## monoclinic K2Dy3O(BO3)3 (space group No. 8)
r²SCAN results
average volume per atom: 13.1 Å^3/atom

## tetragonal Ba4Sb2O (space group No. 107)
r2SCAN, averaged at 300 K results
mean hole effective mass mh*: 0.39 m_0

## tetragonal LuThSb2Te2 (space group No. 99)
r2SCAN+rVV10 results
width of the energy window where the principal components of Re ε differ in sign: 0.89 eV
CIELAB chroma C*ab: 8
lightness L*: 66
CIELAB a*: 3
CIE 1976 colour parameter b*: -7
smallest principal plasma frequency ħω_p: 0.81 eV

## rhombohedral As2Se3 (space group No. 166)
r²SCAN results
average volume per atom: 24.0 Å^3/atom
observed: As2Se3 (P21/c): volume = 25.93 Å³/atom (diffraction)